Computed values

ordered InP0.25As0.75(100) surface [Pmn21, #31], 10.7 Å film by HISS → theoretical smallest direct gap 1.653 eV
Pb3Se2Te(11-20) surface [P-3m1, #164], 8.8 Å film by HSE06 hybrid DFT → theoretical smallest direct gap 1.705 eV
Ra2Sn(111) surface [Fm-3m, #225], 19.6 Å film by HSEsol → theoretical smallest direct gap 0.629 eV
CaCuAs(11-20) surface [P-6m2, #187], 10.2 Å film by HSE06 hybrid DFT (remark: doubtful) → theoretical smallest direct gap 0.381 eV
stannite Cu2CdGeS4(100) surface, 10.9 Å film by HSE06 hybrid DFT → theoretical smallest direct gap 1.742 eV; vs experiment: bulk Cu2CdGeS4 (orthorhombic wurtzite-like, Pmn21): band gap 2.05 eV (quoted from earlier experiment)
ilmenite-type ZnSiO3(11-20) surface, 9.5 Å film by HSE06 hybrid DFT → theoretical smallest direct gap 4.761 eV
Sr2ZnPAs(110) surface [Cmc21, #36], 12.2 Å film by HISS → theoretical smallest direct gap 1.429 eV
SrBi2O4 [R-3m] by LAK → theoretical smallest direct gap 3.047 eV
BaSn2O3(001) surface [Imma, #74], 15.4 Å film by HSE06 hybrid DFT → theoretical smallest direct gap 1.729 eV
Cu2O [Cmcm], (110) surface, 13.1 Å film by HSE06 hybrid DFT → theoretical smallest direct gap 2.011 eV; vs experiment: bulk Cu2O (cuprite, Pn-3m): band gap 2.17 eV
MgC2, (110) slab, about 14 Å thick, with Ge for the outermost C by HSEsol → theoretical smallest direct gap 2.816 eV
PbHfO3 [C2/m], (110) surface, 14.9 Å film by DFT (PBEsol) → theoretical smallest direct gap 2.600 eV; vs experiment: bulk PbHfO3 (perovskite, Pbam): band gap 3.4 eV (optical measurement)
LaZnPO(100) surface [P4/nmm, #129], 12.0 Å film by HSE06 hybrid DFT → theoretical smallest direct gap 1.924 eV; vs experiment: bulk LaZnPO (P4/nmm): band gap 1.5 eV (approximate)
CoSb2-type RhP2(100) surface, 15.8 Å film by HISS → theoretical smallest direct gap 0.583 eV
BiSO3F(010) surface [P21/m, #11], 7.1 Å film by r2SCAN meta-GGA → theoretical smallest direct gap 3.562 eV
ordered GaP0.5Sb0.5(11-20) surface [P3m1, #156], 10.2 Å film by HSE06 hybrid DFT → theoretical smallest direct gap 1.480 eV
Bi2InS4Cl [C2/m, #12] by HSE06 hybrid DFT (remark: doubtful: it relaxed to a cell whose proportions differ from the given one's by over 8%) → theoretical smallest direct gap 2.726 eV
ordered Cs0.5K0.5C(010) surface [Pnma, #62], 5.9 Å film by HISS → theoretical smallest direct gap 3.557 eV
SrAuP [Cmc21, #36] by HSE12s → theoretical smallest direct gap 0.673 eV, hole mass (harmonic mean over directions) 0.179 m_e
Cd2HgSeTe2(010) surface [Cm, #8], 9.0 Å film by N12-SX → theoretical smallest direct gap 1.798 eV
CaMgSb2, (100) slab, about 9 Å thick ({100} on the underlying tetragonal axes), with Zn for the outermost Mg by HSE06 hybrid DFT → theoretical smallest direct gap 0.641 eV
HfSSe [Cm, #8] by HISS+SOC → theoretical smallest direct gap 1.736 eV
IrP2(010) surface [P21/c, #14], 11.6 Å film by HISS → theoretical smallest direct gap 0.930 eV
ordered Mg2Si0.25Sn0.75(111) surface [Pm-3m, #221], 11.5 Å film by WC (remark: doubtful: the gap is so narrow that the bands may be crossed or inverted) → theoretical smallest direct gap 0.121 eV
ordered Sn0.5Ge0.5O2 [C2/m, #12] by HSE12 → theoretical smallest direct gap 4.762 eV
Rb2PtH6 [Fm-3m] by HSE06 hybrid DFT → theoretical smallest direct gap 5.117 eV
ordered Si0.5Sn0.5(001) surface [P4322, #95], 8.9 Å film, hydrogen-capped by WC → theoretical smallest direct gap 1.241 eV
Ruddlesden-Popper Rb3Cd2Cl7(100) surface, 7.8 Å film by HSE06 hybrid DFT → theoretical smallest direct gap 4.446 eV
K2YO6I(110) surface [Fm-3m, #225], 5.8 Å film by HSE12 → theoretical smallest direct gap 4.237 eV
TlF, (010) slab, about 9 Å thick, with In for the outermost Tl by HSE06 hybrid DFT → theoretical smallest direct gap 3.126 eV
ordered Hf0.5Ti0.5S0.5Se1.5 [C2/m, #12] by HSE06+D3 → theoretical smallest direct gap 0.647 eV
Cu2HgGeSSe3(010) surface [Cm, #8], 8.0 Å film by HSE12s → theoretical smallest direct gap 2.038 eV